Formula; Symmetry; System; experimental value; Method; Result
SiSe2 (silicon diselenide); P-3m1; +0.75% (0001) biaxial strain; unstrained SiSe2 (Ibam): volume = 28.25 Å³/atom (diffraction); MACE-MPA-0+D3(BJ) (machine-learned potential); volume 20.9 Å³ per atom
Ca4Bi2O; I4/mmm; +2.4% shear strain between [001] and [100]; -; DFT (PBEsol); "hole mass (harmonic mean over directions) 0.188 m_e; energy relative to the unstrained cell 1.128 meV/atom; shear stress 0.581 GPa"
ZnSe (zinc(II) selenide); P6_3mc; -2.4% strain applied along the [11-20] axis; unstrained ZnSe (F-43m): volume = 22.76 Å³/atom (diffraction); r2SCAN meta-GGA; volume 22.5 Å³ per atom
Ba2Ca2ZnCu; Pm; constrained to the Ba2Ca2ZnCd lattice; -; HSE06 hybrid DFT; calculated band gap 0.00 eV
BaCaTi2O6; Pmm2; -; -; HSE06 hybrid DFT; calculated band gap 3.77 eV
8H-SiC; P63mc; -2.4% biaxial strain in the (11-20) plane; "unstrained SiC (8H1 (ccch stacking), P63mc): a = 3.079, c = 20.147 Å; unstrained SiC (phase not stated): density = 3.18 g/cm³ (fibre)"; HSE06 hybrid DFT; "lattice constant a 3.024 Å; lattice constant c 19.61 Å; density 3.373 g/cm³; mean distance to the nearest neighbour 1.849 Å; shortest distance from C to its first shell of neighbours 1.848 Å; longest distance from C to its first shell of neighbours 1.868 Å"
Pb3CdSnTe5; R-3m; R3m ordered phase, 14% dissimilar pairs; -; PET-MAD-S 1.6 (machine-learned potential); "shear modulus (Hill average) 14.24 GPa; Young's modulus (Hill average) 38.19 GPa; highest zone-centre vibration of the computed cell 130.1 cm⁻¹; energy relative to the R3m order with 29% unlike pairs 1.884 meV/atom; Poisson's ratio (Hill average) 0.341; longitudinal speed of sound in a polycrystal 2.812 km/s"
FeNi6; R-3m; -; -; MACE-MPA-0 (machine-learned potential); lowest optical phonon at the zone centre (negative if imaginary) 63.72 cm⁻¹
MoRuAl; P-6m2; -; -; r2SCAN meta-GGA; "density of states within about 0.2 eV of the Fermi level 0.628 states/eV per atom; mean Fermi velocity 5.083 10⁵ m/s; shear modulus (Hill average) 74.08 GPa; Young's modulus (Hill average) 200.7 GPa; elastic constant C11 373.1 GPa; elastic constant C12 234.9 GPa"
RuCuAl4; C2/m; -; -; DFT (PBEsol); formation energy -0.36 eV per atom
Ir2NiCuAl4; Amm2; -; -; HSE06 hybrid DFT; density of states within about 0.2 eV of the Fermi level 0.214 states/eV per atom
Sc3Pd2In4; P-6; -; -; PET-OMAD-S (machine-learned potential); lowest optical phonon at the zone centre (negative if imaginary) 71.98 cm⁻¹